cubic SiP2: theory against experiment

### Highest zone-center phonon (calculated without LO-TO splitting)
| source | value | notes |
|---|---|---|
| DFT (PBEsol) | 474.9 cm⁻¹ | calculated |
| r2SCAN meta-GGA | 489 cm⁻¹ | calculated |
| measured | 485 cm⁻¹ | Raman scattering |

### Lattice constant a
| source | value | notes |
|---|---|---|
| DFT (PBE) | 5.743 Å | calculated |
| HSE06 hybrid DFT | 5.689 Å | calculated |
| optB86b-vdW | 5.736 Å | calculated |
| r2SCAN+D3 | 5.692 Å | calculated |
| DFT (PBEsol) | 5.693 Å | calculated |
| vdW-DF-cx | 5.715 Å | calculated |
| r2SCAN meta-GGA | 5.724 Å | calculated |
| PBE0 | 5.689 Å | calculated |
| r2SCANh | 5.709 Å | calculated |
| AM05 | 5.68 Å | calculated |
| RPBE | 5.774 Å | calculated |
| DFT-LDA | 5.664 Å | calculated |
| vdW-DF3-opt2 | 5.732 Å | calculated |
| vdW-DF2 | 5.925 Å | calculated |
| measured | 5.704 Å | cubic pyrite-type, powder X-ray diffraction |

### Volume
| source | value | notes |
|---|---|---|
| BEEF-vdW | 15.74 Å³/atom | calculated |
| r2SCAN0 | 15.33 Å³/atom | calculated |
| DFT-LDA | 15.14 Å³/atom | calculated |
| PET-OMat-S (machine-learned potential) | 15.75 Å³/atom | calculated |
| PBE0 | 15.34 Å³/atom | calculated |
| r2SCAN+rVV10 | 15.55 Å³/atom | calculated |
| r2SCAN+D3 | 15.37 Å³/atom | calculated |
| PBE+D3(BJ) | 15.22 Å³/atom | calculated |
| revPBE+D3 | 14.78 Å³/atom | calculated |
| B3LYP | 16.14 Å³/atom | calculated |
| r2SCAN meta-GGA | 15.64 Å³/atom | calculated |
| MS2 | 15.21 Å³/atom | calculated |
| optB88-vdW | 16.04 Å³/atom | calculated |
| DFT (PBE) | 15.79 Å³/atom | calculated |
| measured | 15.28 Å³/atom | diffraction |
| measured | 15.36 Å³/atom | diffraction |